With GGA-PBEsol, we obtain for trigonal InGaAlP₃ (P3m1, no. 156) a ΔH_f of -0.36 eV per atom.
Calculations on 2H beta-GaSe with DFT-LDA yield an atomic volume of 23.8 A^3/atom. Measurements on it find a volume of 24.24 Å³/atom (diffraction).
With GGA-PBE, we obtain for brownmillerite Sr2In2O5 (Ima2) a cell length a of 15.96 Å, a lattice constant b of 6.134 Å, a lattice constant c of 5.910 Å, a density of 5.566 g cm⁻³, an avg. NN distance r_NN of 2.184 Å and a shortest center-to-vertex distance in the O coordination polyhedron of 2.046 Å. When Sr2In2O5 (Ima2) is measured, a = 15.84, b = 6.049, c = 5.81 Å (diffraction, on the paper's own axes).
With PBE+D3(BJ), we obtain for monoclinic InTaS₂Se₂ (Pm, no. 6) (+0.5% isotropic strain within the (100) plane) a cell length a of 5.818 Å, a lattice constant b of 3.634 Å, a lattice constant c of 6.717 Å, a density of 6.062 g cm⁻³, an avg. NN distance r_NN of 2.526 Å and a shortest center-to-vertex distance in the Ta coordination polyhedron of 2.400 Å.
Calculations on monoclinic Co₃NiC₂ (Pm, no. 6) with RPBE yield an atomic volume of 9.5 A^3/atom.
Calculations on MgZn2O3 (P3m1) (P3m1 order with 17% unlike pairs) with PBEsol+U (remark: doubtful: it includes the strain energy of another functional's geometry) yield a ΔE relative to the P3m1 ordered structure (33% unlike pairs) of 2.165 meV/atom.
With PET-OMAD-S (machine-learned potential), we obtain for monoclinic InGaNSb (Pm, no. 6) a ΔH_f of 0.07 eV per atom.
Calculations on Al2TeSe (R3m) with rSCAN (remark: doubtful: it includes the strain energy of another functional's geometry) yield a ΔH_f of -0.63 eV per atom.
Calculations on trigonal Sn₆C₅Ge (P3m1, no. 156) with SevenNet-0 (machine-learned potential) yield a Hill-averaged shear modulus G_H of 44.71 GPa, an aggregate Young's modulus Y (VRH) of 118.8 GPa, a C11 of 207.7 GPa, a C12 of 92.40 GPa, a C13 of 77.52 GPa and a C33 of 150.2 GPa.
Calculations on pyrochlore Y₂Hf₂O₇ (pressurized to 8 GPa) with SevenNet-0 (machine-learned potential) yield an atomic volume of 12.7 A^3/atom.
With GGA-PBE, we obtain for orthorhombic CoAgSi₂ (Pmn2₁, no. 31) (remark: doubtful) a cell length a of 3.193 Å, a lattice constant b of 5.759 Å and a lattice constant c of 6.199 Å.
With GGA-PBEsol, we obtain for hexagonal InAlSn₄N₂ (P6̄m2, no. 187) a ΔH_f of 0.25 eV per atom.